DFT results

Within DFT (r2SCAN), BZT (Ba$_{3}$ZnTa$_{2}$O$_{9}$) is found to have a volume of 13.8 Å³/atom.
Within DFT (r2SCAN), Ti$_{5}$GeSi$_{2}$(312) [#63] is found to have a work function of 3.95 eV.
Fe$_{6}$BC [#26] was studied in DFT (r2SCAN), where its density equals 7.63 g/cm³, its energy above competing phases equals 97 meV/atom, its cohesive energy equals 5.22 eV/atom and its states at Fermi level equals 0.54 per eV per atom.
SrCdTl [#12] was studied in DFT (r2SCAN), where its plasma energy in r2SCAN equals 3.39 eV, its resistivity at 300 K of a square wire 8 nm wide in r2SCAN equals 59.8 μΩ cm, its phonon-limited resistivity at 77 K by Ziman's formula in r2SCAN equals 9.59 μΩ cm, its Drude lifetime of the electrons at 300 K equals 10.11 fs, its rise of the phonon-limited resistivity with temperature at 300 K in r2SCAN equals 0.339 % per K and its ratio of the highest to the lowest resistivity by direction in r2SCAN equals 1.50.
Within DFT (r2SCAN), SrZn$_{2}$As$_{2}$ [#164] is found to have a shear modulus of 38 GPa and a Young's modulus of 95 GPa.
Ca$_{6}$RhPt [#163] was studied in phonons alone in r2SCAN, at 300 K, where its mean free path of electrons at 300 K in r2SCAN equals 13.3 nm.
V$_{6}$O$_{13}$ [#69] was studied in DFT (r2SCAN), where its width of the hyperbolic range of photon energy equals 0.45 eV, its chroma C* equals 18, its lightness L* equals 49, its redness a* equals 18, its yellowness b* equals -2 and its least plasma energy over polarisations equals 0.03 eV.
Sc$_{2}$Se$_{2}$S [#12] was studied in r2SCAN with the gap of HSE06, with independent particles, where its highest principal refractive index at 1310 nm equals 2.85.
Within Boltzmann equation in r2SCAN, Ruddlesden–Popper Sr3Ti2O7 [I4/mmm] is found to have a share of the lattice thermal conductivity that is tunnelling between modes at 300 K by the Boltzmann equation in r2SCAN of 17.42 %, a ratio of the best direction's lattice thermal conductivity to the worst's at 300 K by the Boltzmann equation in r2SCAN of 1.95, a lattice thermal conductivity in its worst direction at 300 K by the Boltzmann equation in r2SCAN of 2.91 W/(m K), a mean width of the phonons, as a share of their frequency, in r2SCAN at 300 K of 4.2 % and a mean lattice thermal conductivity at 300 K by the Boltzmann equation in r2SCAN of 4.76 W/(m K).
Ba$_{4}$HfAs$_{4}$ [#137] was studied in r2SCAN+rVV10, where its bulk modulus equals 41 GPa.
Sc$_{3}$InS$_{6}$ [#146] was studied in DFT (r2SCAN), where its calculated band gap equals 1.80 eV.
Within DFT (r2SCAN), YSbO$_{4}$(010) [#2] is found to have a surface energy of 1.43 J/m2.
SrTb2Se4 [Pnma] was studied in Boltzmann equation in r2SCAN, where its share of the lattice thermal conductivity that is tunnelling between modes in r2SCAN at 300 K equals 12.76 %, its ratio of the best direction's lattice thermal conductivity to the worst's at 300 K by the Boltzmann equation in r2SCAN equals 2.78, its lattice thermal conductivity in its worst direction at 300 K by the Boltzmann equation in r2SCAN equals 0.87 W/(m K), its mean width of the phonons, as a share of their frequency, in r2SCAN at 300 K equals 1.8 % and its mean lattice thermal conductivity at 300 K by the Boltzmann equation in r2SCAN equals 1.51 W/(m K).
chalcopyrite CdSnP2 [I-42d] was studied in r2SCAN+rVV10, where its calculated least direct gap equals 0.81 eV. When it is measured, the band gap is 1.17 eV.
MnCo$_{5}$Ga$_{4}$ [#123] was studied in r2SCAN+DMFT at 600 K with a fixed double counting, paramagnetic, with an assumed rate for phonons, where its resistivity at 600 K by DMFT equals 108 μΩ cm and its Seebeck coefficient at 600 K by DMFT equals -22 μV/K.
Within DFT (r2SCAN), BaRuO$_{4}$ [#88] is found to have a shear modulus of 21 GPa and a Young's modulus of 56 GPa.